DFT results

- Ta2O5 [Cmmm], Te substituting for Ta, 25% Te: DFT (r2SCAN) a 3.890 Å, cell length b 13.05 Å, length of lattice vector c 3.865 Å, average bond length at the dopant site (6 nearest neighbors) 2.034 Å, volume change per atom 1.581 %
- tetragonal Mg2Ir5GaB2 [P4/mbm], cobalt at the iridium position (Co_{Ir}) (4-fold site), 1 in 20: DFT (r2SCAN) a 9.372 Å, length of lattice vector c 2.918 Å, average bond length at the dopant site (4 nearest neighbors) 2.156 Å, volume change per atom -0.849 %
- tetragonal PdAuAgCu [P4mm]: DFT (r2SCAN) a 2.911 Å, length of lattice vector c 7.224 Å
- monoclinic WSn3S5Se3 [Cm], phosphorus at the sulfur position (P_{S}) (site 1 of 3), 1 in 10: DFT (r2SCAN) a 12.80 Å, cell length b 7.659 Å, length of lattice vector c 7.369 Å, average bond length at the dopant site (3 nearest neighbors) 2.565 Å, volume change per atom 0.182 %
- CrB-type NbB [Cmcm]: DFT (r2SCAN) a 3.297 Å, cell length b 8.745 Å, length of lattice vector c 3.165 Å, density ρ 7.548 g/cc, mean NN distance 2.145 Å, mean nearest-neighbour (NN) distance of niobium for a coordination number of 7 2.440 Å; vs experiment: a = 3.298, b = 8.724, c = 3.166 Å (diffraction, on the paper's own axes), density = 7.5 g/cm³ (theoretical (X-ray) density)
- cubic RhPdZnGa [F-43m]: DFT (r2SCAN) a 6.032 Å, density ρ 10.43 g/cc, mean NN distance 2.612 Å, separation of the closest pair of atoms 2.612 Å
- orthorhombic Ir3NiSi2 [Pmc2_1], gallium at the silicon position (Ga_{Si}) (next to 9 Ir and 1 Ni), 1 in 8: DFT (r2SCAN) a 3.944 Å, cell length b 7.486 Å, length of lattice vector c 5.281 Å, average bond length at the dopant site (10 nearest neighbors) 2.624 Å, volume change per atom 0.434 %
- monoclinic InGa4AlSb6 [Pm]: DFT (r2SCAN) a 7.607 Å, cell length b 4.393 Å, length of lattice vector c 10.76 Å
- delafossite copper aluminum oxide [R-3m], tin at the aluminum position (Sn_{Al}), 1 in 13: DFT (r2SCAN) a 2.876 Å, length of lattice vector c 17.11 Å, average bond length at the dopant site (6 nearest neighbors) 2.059 Å, volume change per atom 3.245 %
- orthorhombic Mo3VSe8 [Pmm2]: r2SCAN+rVV10 a 3.309 Å, cell length b 12.91 Å, length of lattice vector c 5.744 Å
- rhombohedral Ta2NbWC3 [R3m], chromium at the niobium position (Cr_{Nb}), 1 in 4: DFT (r2SCAN) a 3.092 Å, length of lattice vector c 30.19 Å, average bond length at the dopant site (6 nearest neighbors) 2.174 Å, volume change per atom -1.087 %
- tetragonal Zr2Pt2GaBi [I-42d]: hybrid DFT (HSE06) a 6.338 Å, length of lattice vector c 12.63 Å, density ρ 11.14 g/cc, mean NN distance 2.680 Å, mean nearest-neighbour (NN) distance of zirconium for a coordination number of 10 2.996 Å